Task: estimate the DFT (r2SCAN) result for the (110) surface of Pt4PdZn5 intermetallic (P4/mmm, tetragonal) (d_slab = 8.0 Å).
Answer: surface energy γ 1.76 J m⁻²

Task: estimate the DFT (r2SCAN) result for a Ti atom occupying a Cu lattice site in stannite-type Cu2CdSnSe4 (1-in-10 replacement).
Answer: unit-cell edge length a 5.879 Å, unit-cell edge length c 11.59 Å, average of the 4 shortest interatomic distances from the doping site 2.537 Å and volume change per atom 1.867 %

Q: What does r2SCAN+D4 give for the (10-10) surface of Cd2ZnSe3 (P31m) (18.8 Å film)?
A: The E_vac − E_VBM is 5.96 eV.

Task: estimate the HSE12s+SOC result for a freestanding sheet of HfSeH2 (R-3m, rhombohedral) (number of layers: 3).
Answer: theoretical VBM–CBM gap 1.39 eV

Q: What does DFT (PBEsol) give for a Br atom occupying a S lattice site in ordered CdS0.25Te0.75 (Pmm2, orthorhombic) (1-in-4 replacement)?
A: The energy of substitution is 0.50 eV.

Q: What does DFT (r2SCAN) give for the (001) surface of VPd2NiGe2 (vanadium palladium nickel germanide) (P-4m2, tetragonal) (d_slab = 19.9 Å)?
A: The magnetic moment per atom is 0.45 μB per atom.

Task: estimate the optB86b-vdW result for Sr4Mg4GaSiSn2 (Pm).
Answer: mean density of states in a window of roughly ±0.4 eV centred on EF 0.303 states/eV per atom

When Zn0.75Mg0.25S (alloy, P63mc) is measured, the band gap is 3.95 eV (film, 300 K, optical transmission).
Task: estimate the DSH result for Se substituting for S (next to 2 Mg and 2 Zn) in MgZn3S4 (Pmm2) (1 in 16).
Answer: theoretical widest gap in the density of states around EF 4.036 eV and theoretical HOMO-LUMO energy gap ΔEHL 4.036 eV